When A7 antimony (-0.5% biaxial strain in the (0001) plane) is calculated with DFT (PBEsol), the frequency of the lowest Γ-point optical mode (negative values denote imaginary frequencies) is 95.98 1/cm.
When AsMnSe3 (C2/m, No. 12) is calculated with HSE06 hybrid DFT, the total magnetic moment per atom is 0.00 Bohr magnetons per atom.
We ran PBE+D4 on Li3Mg (Fm-3m, No. 225) and found that its bulk modulus is 22 GPa.
We ran r²SCAN+rVV10 on AuMg (R-3m, No. 166) (remark: doubtful: it includes the strain energy of another functional's geometry) and found that its ΔEf is -0.35 eV/atom.
We ran LDA (VWN) on ordered GaSe0.5S0.5 (R3m, No. 160) (+3.38% shear strain between [1-100] and [0001]) and found that its effective mass of electrons is 0.13 m_e.
When Bi2FeO6Ru (Pmm2, No. 25) is calculated with r2SCAN meta-GGA (remark: doubtful), the total magnetic moment per atom is 0.31 Bohr magnetons per atom.
We ran DFT (PBE) on B4CoPr (Pbam, No. 55) and found that its ΔEf is -0.41 eV/atom.
We ran DFT-LDA on nickel (Fm-3m, No. 225) and found that its Debye temperature from elastic constants is 531.3 K. As measured, it has a Debye temperature of 450 K (calorimetric, low-temperature limit).
We ran DFT (PBEsol) on body-centered cubic molybdenum and found that its c44 is 109.6 GPa. Experimentally, Mo (Im-3m) has a C44 of 111 GPa (single crystal, 298 K).
When lanthanum oxyselenide (P-3m1, No. 164) (-0.5% biaxial strain in the (10-10) plane) is calculated with DFT (PBEsol), the harmonic mean of the directional hole effective masses is 0.970 m_e, the energy relative to the unstrained structure is 0.589 meV atom⁻¹ and the average in-plane stress (tensile positive) is -0.850 GPa.
When GeSi3C6 (Cm) (+2.4% biaxial strain in the (010) plane) is calculated with CHGNet 0.3.0 (machine-learned potential) (remark: doubtful: it relaxed to a cell whose proportions differ from the given one's by over 8%), the atomic volume is 9.9 A^3/atom.
When chlorargyrite (silver chloride) is calculated with DFT (PBE), the density is 5.404 g/cm^3, the ⟨dNN⟩ is 2.803 Å, the lattice constant a is 5.606 Å and the average distance from the Cl site to its 6 nearest neighbors is 2.803 Å. Experiment gives it a density of 5.56 g/cm³ (face centered cubic) and a = 5.547 Å (sodium chloride structure).
We ran r²SCAN+rVV10 on ordered PbS0.4Se0.6 (R-3m, No. 166) (remark: doubtful: it includes the strain energy of another functional's geometry) and found that its ΔEf is -0.71 eV/atom.
When delafossite CuO2Rh (R-3m, No. 166) is calculated with GLLB-SC, the calculated bandgap is 1.67 eV. In experiments on it, the optical gap is 1.9 eV (roughly, at an unstated temperature, by diffuse reflectance, on a powder).
We ran DFT (PBE) on ordered Si2.5Ge0.5C2 (R3m, No. 160) (at 2.5 GPa) (remark: doubtful: the cell's symmetry or starting geometry may have kept it from a lower structure) and found that its N(E) within ~0.2 eV of EF is 0.219 states/eV per atom.
We ran PET-OMAD-S (machine-learned potential) on InAlN2 (R3m) (+0.8% uniaxial strain along [0001]) and found that its atomic volume is 13.0 A^3/atom.
We ran PET-OMat-S (machine-learned potential) on FeOSSr (Pmmm, No. 47) (remark: doubtful: it relaxed to a cell whose proportions differ from the given one's by over 8%) and found that its frequency of the lowest Γ-point optical mode (negative values denote imaginary frequencies) is -149.2 1/cm.
When CuZn (R-3m, No. 166) (+0.75% biaxial strain in the (0001) plane) is calculated with DFT (PBEsol) (remark: doubtful), the energy relative to the unstrained structure is 1.133 meV atom⁻¹.
We ran r2SCAN meta-GGA on OTeZr (F-43m, No. 216) and found that its ΔEf is -0.98 eV/atom.
We ran DFT (PBEsol) on CaGe (Cmcm, No. 63) (on the lattice of CaSi) and found that its N(E) within ~0.2 eV of EF is 0.440 states/eV per atom and its Fermi velocity averaged over the Fermi surface is 4.146 10⁵ m/s.
When ordered GaP0.25As0.75 (Amm2, No. 38) is calculated with GW (G0W0 from PBEsol), the calculated bandgap is 1.15 eV. In experiments on GaP0.25As0.75 (alloy, F-43m), the band gap is 1.72 eV (film, photoluminescence).
When BeTe2Zn (P-4m2, No. 115) is calculated with DFT (PBE), the calculated direct band gap is 2.054 eV.
When NbSi4Ti3 (Pmmm, No. 47) (+1.5% biaxial strain in the (001) plane, other dimensions held) is calculated with DFT (PBEsol), the ⟨dNN⟩ is 2.604 Å, the minimum first-shell distance around Nb is 2.639 Å and the maximum first-shell bond length around niobium is 2.899 Å.
When D03 Fe3Ga (Fm-3m) (spins ferromagnetic) is calculated with vdW-DF-cx, the N(E) within ~0.4 eV of EF is 0.941 states/eV per atom, the spin polarization near the Fermi level is -28.46 % and the maximum spin magnetic moment on a single atom is 2.348 μ_B. As measured, Fe3Ga (Fm-3m) has an ordered moment of 2.18 μB (for Fe, 298 K, site D).